{"formula": "rutile germanium(IV) oxide", "case": "(001) biaxial strain, ε = +1%", "measured": "unstrained GeO2 (P42/mnm): electronic permittivity 4.4 (along c); unstrained GeO2 (tetragonal, rutile, P42/mnm): refractive index 2.05", "xc": "GGA-PBE", "remark": "doubtful", "mean clamped-ion dielectric constant": 4.606, "orientationally averaged refractive index in the long-wavelength limit": 2.146}
{"formula": "Lu3GaN4", "sg": "Pm-3m", "xc": "GGA-PBEsol", "average volume per atom [A^3/atom]": 12}
{"formula": "rutile VO2", "sg": "P42/mnm", "case": "+2% biaxial strain in the (001) plane", "measured": "unstrained VO2 (P42/mnm): volume 9.77 Å³/atom (diffraction)", "xc": "MACE-MPA-0 (machine-learned potential)", "average volume per atom [A^3/atom]": 11}
{"formula": "zinc-blende BP", "sg": "F-43m", "case": "+1.5% uniaxial strain along [111]", "measured": "BP (F-43m): smallest direct gap 4.25 eV (film, photo- and electroreflectance)", "xc": "r²SCAN", "calculated lowest direct bandgap [eV]": 3.339}
{"formula": "Ca2MgZn3O6", "sg": "R3", "case": "(0001) biaxial strain, ε = -2%", "xc": "PBE+D3(BJ)", "hole effective mass (harmonic mean over directions) [mₑ]": 1.819}
{"formula": "HfNiSi2", "sg": "Pmn21", "xc": "LDA", "remark": "doubtful: it includes the strain energy of another functional's geometry", "formation enthalpy [eV per atom]": -0.7}
{"formula": "ZrTiC2", "sg": "Pmmn", "xc": "PET-OMAD-S (machine-learned potential)", "remark": "doubtful: it relaxed to a cell whose proportions differ from the given one's by over 8%", "formation enthalpy [eV per atom]": -0.8}
{"formula": "Na3Li3P2", "sg": "P3m1", "xc": "RPBE", "formation enthalpy [eV per atom]": -0.5}
{"formula": "AgCoAl2", "sg": "R3m", "xc": "EAM (force field)", "average volume per atom [A^3/atom]": 15}
{"formula": "AlB2-type vanadium diboride", "sg": "P6/mmm", "case": "-3% (0001) biaxial strain, out-of-plane dimension fixed", "xc": "MACE-MPA-0 (machine-learned potential)", "lowest zone-centre optic mode frequency (negative when imaginary) [cm^-1]": 455.8}
{"formula": "PbZnS2", "sg": "P3m1", "xc": "HSE06@PBE", "calculated lowest direct bandgap [eV]": 2.337}
{"formula": "InGa2N3", "sg": "P3m1", "xc": "GGA-PBEsol", "calculated lowest direct bandgap [eV]": 0.300}
{"formula": "Cd2ZnSe3", "sg": "I-4m2", "xc": "PBE+D3(BJ)", "remark": "without LO-TO splitting", "top zone-centre optical mode [cm^-1]": 209}
{"formula": "Si5C3", "sg": "P-43m", "xc": "GGA-PBEsol", "average volume per atom [A^3/atom]": 12}
{"formula": "rock-salt scandium(III) nitride", "measured": "Debye temperature 721 K", "xc": "GGA-PBEsol", "Poisson's ratio (Hill)": 0.191, "polycrystalline longitudinal sound velocity [km s⁻¹]": 9.978, "polycrystalline shear wave velocity [km s⁻¹]": 6.164, "Debye temperature from elastic constants [K]": 905.2}
{"formula": "germanium(II) telluride", "case": "free-standing 2D crystal", "xc": "r²SCAN", "remark": "without LO-TO splitting", "top zone-centre optical mode [cm^-1]": 194}
{"formula": "double perovskite Ba2CaIrO6", "case": "under uniaxial strain of +2.4% in the [001] direction", "xc": "GGA-PBEsol", "remark": "not the ground state", "highest spin magnetic moment among all atomic sites [Bohr magnetons]": 1.100, "E_strain [meV atom⁻¹]": 4.847, "uniaxial normal stress (compression negative) [GPa]": 4.387}
{"formula": "HgZnSe2", "sg": "P3m1", "xc": "GGA-PBE", "average volume per atom [A^3/atom]": 27}
{"formula": "SnSi7C8", "sg": "Cm", "case": "+1.5% shear deformation between [001] and [010]", "xc": "HSE06@PBE", "calculated lowest direct bandgap [eV]": 2.617}
{"formula": "YAl3O6", "sg": "R3", "case": "uniaxially strained by -3.6% along [0001], zero transverse strain", "xc": "HSE06@PBE", "calculated lowest direct bandgap [eV]": 6.935}
{"formula": "ScIn2GaN4", "sg": "Cm", "case": "at 5 GPa", "xc": "revTPSS", "average volume per atom [A^3/atom]": 14}
{"formula": "InGaSbAs3", "sg": "P3m1", "xc": "WC", "remark": "doubtful: it includes the strain energy of another functional's geometry", "formation enthalpy [eV per atom]": 0.0}
{"formula": "alpha-zirconium monosilicide", "xc": "LDA", "DOS near E_F (about ±0.4 eV) [states/eV per atom]": 0.304}
{"formula": "GeSi2O6", "sg": "C2", "case": "-2.4% (001) biaxial strain, out-of-plane dimension fixed", "xc": "GGA-PBEsol", "E_strain [meV atom⁻¹]": 4.929, "mean biaxial stress (tension positive) [GPa]": -2.185}
{"formula": "calcite-type gallium orthoborate", "case": "(10-10) biaxial strain, ε = +2%", "xc": "mBJ", "remark": "doubtful", "hole effective mass (harmonic mean over directions) [mₑ]": 1.880}
{"formula": "Ti3Hf2C2N3", "sg": "Imm2", "xc": "GGA-PBE", "DOS near E_F (about ±0.2 eV) [states/eV per atom]": 0.348}
{"formula": "VPtS4", "sg": "P2/m", "case": "at 2 GPa", "xc": "r²SCAN+D3(BJ)", "magnetization M [Bohr magnetons per atom]": 0.2}
{"formula": "Au2SiPSb", "sg": "Amm2", "xc": "r²SCAN", "remark": "doubtful: it includes the strain energy of another functional's geometry", "formation enthalpy [eV per atom]": 0.2}
{"formula": "Ba3Mo2O7", "sg": "I4/mmm", "case": "(110) biaxial strain, ε = -1%", "xc": "GGA-PBEsol", "average volume per atom [A^3/atom]": 14}
{"formula": "Cd4Al6O12S", "sg": "I-43m", "xc": "GGA-PBE", "electron effective mass [mₑ]": 0.38}
{"formula": "In4PAs2Sb", "sg": "Cm", "xc": "GGA-PBEsol", "⟨d_NN⟩ (In site, 4-fold coordination) [Å]": 2.664}
{"formula": "CaTiCo10", "sg": "P6/mmm", "xc": "GGA-PBE", "remark": "doubtful", "a-axis lattice constant [Å]": 4.786, "c-axis lattice parameter [Å]": 7.971, "volumetric mass density [g/cm3]": 7.112, "mean nearest-neighbour distance [Å]": 2.465}